Computed values

Sr2NiScPO3 [P4/nmm] / r2SCAN / {001} Wulff area fraction 29.9 %
SrZn₄Ge₃(102) surface [P4/mmm] / r2SCAN / work function φ 4.05 eV
MgZn₁₅Ge₁₆P₃₂ [I4̄] / r2SCAN / crystal density 4.09 g/cm3 / decomposition energy (negative if stable) 2 meV per atom / cohesive energy (E_coh) 3.33 eV/atom
Bi₈Zn₁₆NbV₇O₄₈ [P1] / r2SCAN / magnetization M 0.00 μB per atom
Sr₂Fe₂O₇ [Fd3̄m] / r2SCAN / ΔE_f -1.83 eV/atom
ScCoSi [P4/nmm] / r2SCAN / crystal density 4.85 g/cm3 / decomposition energy (negative if stable) 40 meV per atom / cohesive energy (E_coh) 5.22 eV/atom / electronic DOS g(E_F) 0.52 per eV per atom
LiAgGa₂Te₄ [I4̄] / r²SCAN+rVV10 / crystal density 5.34 g/cm3 / decomposition energy (negative if stable) 0 meV per atom / cohesive energy (E_coh) 3.12 eV/atom
BeCdSi₂As₄ [I4̄] / HSE06 / calculated minimum direct band gap 1.84 eV / calculated E_g (with SOC) 1.69 eV / crystal density 4.64 g/cm3 / decomposition energy (negative if stable) 46 meV per atom
Ba₂AgGa₇ [P4̄m2], neutral Ga monovacancy, Ga-rich / r2SCAN / energy of formation 0.86 eV
Bi₇RhBr₈ [P2₁/c], N interstitial / the study of a defect (r²SCAN+rVV10, against HSE06's band edges) / defect formation energy at mid-gap under the most favorable growth conditions 3.26 eV / interstitial formation energy at mid-gap (elemental reference) 2.23 eV
LiPdCu [P3m1] / r2SCAN / magnetization M 0.00 μB per atom
La₅Pb₂Sb(100) surface [Pbam] / r²SCAN+rVV10 / specific surface energy 0.96 J m⁻²
Tl₅Ag₄Te₄ [I4/m], neutral Ag monovacancy, Ag-rich / r²SCAN+rVV10 / energy of formation -0.16 eV
Y₂Sc₃Rh₂ [C2/m] / r2SCAN / ΔE_f -0.60 eV/atom
Fe₈Al(301) surface [I4/mmm] / r2SCAN / specific surface energy 2.36 J m⁻²
Ruddlesden-Popper Ba2SnO4 [I4/mmm], gap: HSE06 / the Bethe-Salpeter equation (on r²SCAN's bands) / BSE binding energy of the lowest singlet exciton 0.364 eV / energy separation from S_1 to the first bright excitonic state 0.000 meV / splitting between the lowest singlet and the first non-dark singlet 0.000 meV / total oscillator strength of the lowest bright exciton 1.49 per nm³ / f_osc (first bright exciton, optimal polarization) 2.2 per nm³ / exciton singlet–triplet splitting 88.4 meV
CaRuO₄ [P1̄] / r2SCAN / calculated electronic band gap 0.96 eV
Sc₆As₂S [P6̄2m] / r²SCAN+rVV10 / crystal density 4.40 g/cm3 / decomposition energy (negative if stable) 81 meV per atom / cohesive energy (E_coh) 4.98 eV/atom / electronic DOS g(E_F) 0.84 per eV per atom
Zn₂Si₂As₃P [C2] / HSE06 / calculated minimum direct band gap 1.76 eV / calculated E_g (with SOC) 1.71 eV
Ba₁₂CaAu₇(41̄3̄2) surface [R3̄] / r2SCAN / work function φ 2.38 eV
Hf5Zn3 [P4/mmm] / r²SCAN+rVV10 / magnetization M 0.00 μB per atom
Zr₂CSe MAX phase / PBEsol / average volume per atom 16.0 Å^3/atom
In2SnO5 [Cmc21] / HSE06 / magnetization M 0.00 μB per atom
Cu₄CdZnSi₂S₈ [P4̄2m] / r2SCAN / average volume per atom 18.5 Å^3/atom
bct Sn [I4/mmm] / r²SCAN, with the LDA for the positron / positron bulk lifetime τ_b 193.1 ps
AgTa2F12 [P-1] / r²SCAN+D4 / average volume per atom 14.4 Å^3/atom; vs experiment: volume 14.84 Å³/atom (diffraction)
Cu₂AlSe₃ [Imm2], face: (1 0 0) / r²SCAN+rVV10 / Wulff-averaged surface energy 0.60 J m⁻² / Wulff area ratio A_{hkl}/A_total for the dominant form 22 % / equilibrium morphology flatness 1.016 / crystal elongation from the Wulff construction 1.19 / sphericity of the Wulff shape 0.94 / formation energy at a particle size of 5 nm -0.456 eV/atom
MgGa2SiN4 [Pmn21] / r2SCAN / Wulff-averaged surface energy 2.08 J m⁻² / Wulff area ratio A_{hkl}/A_total for the dominant form 40 % / equilibrium morphology flatness 1.011 / formation energy at a particle size of 5 nm -0.808 eV/atom
Fe₈Ga(101̄1) surface [R3̄] / r2SCAN / r²SCAN adsorption energy E_ads of molecularly adsorbed H₂ -0.26 eV
Zn7AlSn8As16 [I-4] / HSEsol / magnetization M 0.00 μB per atom
garnet-type Li₃Nd₃Te₂O₁₂(100) surface / PBEsol (remark: may be polar) / specific surface energy 1.45 J m⁻²
BaPt5 [P6/mmm], (21-31) surface / r2SCAN / work function φ 4.26 eV